formula	space group	system	experimental value	theory	calculated band gap [eV]
Ti6SeS5	P-6m2	+1.5% biaxial strain in the (0001) plane	-	DFT-PBEsol	0.00
Cu3TeS3Cl	R3m	+0.8% biaxial strain in the (0001) plane	-	DFT-HSE06	1.63
TaNbO<sub>5</sub>	P2<sub>1</sub>/m	-	-	HSE06@PBE	4.09
NiClI	R3m	-	-	B3LYP	2.08
As<sub>4</sub>P<sub>3</sub>I<sub>3</sub>	-	freestanding sheet, +1% biaxial strain in its plane	-	HSE06@PBE	0.57
ordered GaSe<sub>0.5</sub>S<sub>0.5</sub>	-	freestanding sheet	-	HSE06@PBE	3.17
Ag4FCl3	P4/mmm	+1% biaxial strain in the (110) plane	-	DFT-PBEsol	0.44
SnSi2O6	C2	-	-	HSE06@PBE	5.07
Sr<sub>2</sub>Ag<sub>2</sub>CTe	P-6m2	-	-	PW91	0.00
LuYOsMg	F-43m	+1.6% uniaxial strain along [110]	-	WC	0.00
La4Ni3O8	I4/mmm	+2% biaxial strain in the (001) plane	-	revPBE	0.00
Sc<sub>6</sub>BSnSi	P-6	-	-	WC	0.00
Mg3ZnO4	Pm-3m	+1.6% biaxial strain in the (001) plane	-	SCAN	2.79
wurtzite GaSb	P63mc	-	GaSb (P63mc): band gap 0.84 eV (nanostructure, monochromated valence EELS onset)	PBE0	1.33
GeSi2C2	R3m	at 3 GPa	-	rev-vdW-DF2	0.00
CuPt-ordered In<sub>0.5</sub>Ga<sub>0.5</sub>Sb	-	+1.2% uniaxial strain along [0001]	unstrained In0.5Ga0.5Sb (alloy, F-43m): band gap 0.43 eV	DFT-PBE	0.00